DFT results

Q: What does HSE06 give for a (110)-oriented slab of MgScGa (about 9 Å thick)?
A: The calculated band gap is 0.4 eV.

Task: estimate the HSE06 result for the GeSiCSn(100) surface in Pmm2, orthorhombic (5.4 Å film).
Answer: calculated band gap 0.0 eV

Q: What does HSE06 give for the CoNi$_{3}$(10$\bar{1}$0) surface in R$\bar{3}$m, rhombohedral (5.6 Å film)?
A: The calculated band gap is 0.0 eV.

Q: What does HSE06 give for a (11-20) film of FePt2Au (about 8 Å thick, with Cu for the outermost Au)?
A: The calculated band gap is 0.0 eV.

Task: estimate the r2SCAN+SOC result for the HfZrTi$_{2}$As$_{2}$(100) surface in I4mm, tetragonal (5.6 Å film).
Answer: calculated band gap 0.0 eV

Task: estimate the HSE06 result for Sc2SiGeO7 in Imma.
Answer: calculated band gap 5.4 eV

Task: estimate the HSE12 result for the (001) face of marrite (AgPbAsS$_{3}$) (10.8 Å film).
Answer: calculated band gap 2.7 eV

Task: estimate the HSE06 result for MoAl$_{3}$Cu$_{2}$ in Imm2, orthorhombic.
Answer: calculated band gap 0.0 eV

Task: estimate the HSEsol result for the Ba$_{2}$Au$_{3}$(11$\bar{2}$0) surface in R$\bar{3}$m, rhombohedral (11.9 Å film).
Answer: calculated band gap 0.0 eV

Q: What does TASK give for Mg$_{4}$SiGeSe$_{8}$ in F$\bar{4}$3m, cubic?
A: The calculated band gap is 0.3 eV.

Task: estimate the PBEsol result for the AmOCl(100) surface in P4/nmm, tetragonal (5.9 Å film) (remark: doubtful).
Answer: calculated band gap 0.0 eV

Q: What does r2SCAN+rVV10 give for the (100) surface of La2Ni2Au in Cmmm (7.8 Å film)?
A: The calculated band gap is 0.0 eV.

Task: estimate the PBEsol result for the Hf$_{2}$AlSi$_{2}$(100) surface in Immm, orthorhombic (9.6 Å film).
Answer: calculated band gap 0.0 eV

Q: What does HISS give for Hf$_{4}$Ni$_{2}$AsP in P$\bar{1}$, triclinic?
A: The calculated band gap is 0.0 eV.

Q: What does OFR2 give for TaMoRuPt in Pmmm?
A: The calculated band gap is 0.0 eV.

Q: What does HISS+SOC give for YAgSnTe3 in P21/m?
A: The calculated band gap is 1.3 eV.

Q: What does HSE06 give for Rh$_{4}$Pt$_{5}$ in I4/mmm, tetragonal?
A: The calculated band gap is 0.0 eV.

Task: estimate the HSE06 result for the Sc$_{2}$Co$_{3}$Al(10$\bar{1}$0) surface in P6$_{3}$/mmc, hexagonal (4.3 Å film).
Answer: calculated band gap 0.0 eV

Task: estimate the r2SCAN result for Ti$_{3}$VS$_{8}$ in Immm, orthorhombic.
Answer: calculated band gap 0.0 eV

Q: What does HSE06 give for the SnAs(10$\bar{1}$0) surface in P6$_{3}$/mmc, hexagonal (10.3 Å film)?
A: The calculated band gap is 0.0 eV.

Q: What does HSE06 give for Ca$_{3}$RhSn$_{3}$ in C2/m, monoclinic?
A: The calculated band gap is 0.0 eV.

Task: estimate the HSE06+D3 result for a free-standing 2D crystal of TaVMo$_{2}$O$_{11}$ in R3m, rhombohedral (2 layers).
Answer: calculated band gap 2.0 eV

As measured, CuWO4 (P-1) has an optical gap of 2.3 eV (from a fit that assumes an indirect gap, at room temperature, by optical absorption, on a single crystal).
Q: What does PBEsol give for the monoclinic wolframite-type CuWO$_{4}$(001) surface (10.0 Å film) (remark: not the ground state; doubtful: the gap is so narrow that the bands may be crossed or inverted)?
A: The calculated band gap is 0.0 eV.

Task: estimate the r2SCAN+D3(BJ)-ATM result for the CaMgCu(10$\bar{1}$0) surface in P$\bar{6}$2m, hexagonal (13.0 Å film).
Answer: calculated band gap 0.0 eV